Simulation summary

rubidium copper trifluoride (C222_1, orthorhombic)
functional: r²SCAN
volume: 15.0 A^3/atom

MnVO3 (Cc)
functional: r2SCAN+rVV10
volume: 10.0 A^3/atom

FeBe2P2 (P-3m1, trigonal)
functional: GGA-PBE
volume: 11.2 A^3/atom

HfMoBe4 (F-43m, cubic)
functional: r²SCAN
volume: 11.6 A^3/atom

α-silver antimony sulfide (C2/c, monoclinic)
functional: r2SCAN+rVV10
volume: 23.2 A^3/atom
measured: volume = 23.17 Å³/atom (diffraction)

Ag5Zn2Fe3O10 (C2/m, monoclinic)
functional: r²SCAN
volume: 12.1 A^3/atom

Cs3(OH)3·2H2O (Amm2)
functional: r²SCAN
volume: 14.2 A^3/atom

Sc4Ru7Ge6 (Im-3m, cubic)
functional: r²SCAN
volume: 15.7 A^3/atom